Calculated properties

Crystal  Space group  Case  Method  Remark  Result  expt.
Ni3Si (nickel silicide)  No. 221  -  LAK  doubtful  DOS within ~0.2 eV of EF 0.522 states/eV per atom  -
Hf2Zr2WC5  R-3m  -  GGA-PBE  -  DOS within ~0.2 eV of EF 0.226 states/eV per atom  -
Ti2CoCu intermetallic  No. 123  -  PET-OMat-S (machine-learned potential)  -  bulk modulus B 141 GPa  -
NaTlSb2Te4  No. 12  -  PBE0@PBE  -  calculated direct gap Eg,dir 1.544 eV  -
wurtzite SiGe  P63mc  -3.6% uniaxial strain along [0001], other dimensions held  Tersoff (force field)  without LO-TO splitting  highest phonon wavenumber at q = 0 (without LO–TO splitting) 477 cm-1  Si0.5Ge0.5 (diamond-type random alloy, Fd-3m): highest zone-centre phonon = 490 cm⁻¹ (film, 300 K, Raman scattering)
Mg2ZnHgSTe3  Pmm2  +1% biaxial strain in the (001) plane  MACE-MPA-0 (machine-learned potential)  -  strain energy per atom 0.795 meV/atom; mean in-plane stress (negative in compression) 0.405 GPa  -
LaPd2Si2 (lanthanum palladium silicide)  No. 139  -  GGA-PBEsol  -  V/N 17.8 Å^3/atom  -
antiperovskite Y3InC  -  -  PET-MAD-S 1.6 (machine-learned potential)  -  V/N 23.8 Å^3/atom  -